[HSE06] high-pressure uranic oxide, +5.4% shear strain between [100] and [010]: calculated minimum direct band gap = 3.839 eV; vs experimental value: unstrained UO3 (P21): band gap = 2.17 eV (experimental value quoted from Idriss)
[SOGGA] Sn3SeTe2 (P-3m1): calculated energy gap = 0.00 eV
[r2SCAN] CoCuAl2 (I4/mmm) (remark: doubtful: two programs disagree under PBEsol): cell length c = 11.81 angstrom
[PBEsol] Rb2CrCl2Br2 (I4/mmm), no spin (remark: doubtful): energy relative to the FM-initialized state = 1955 meV per Cr atom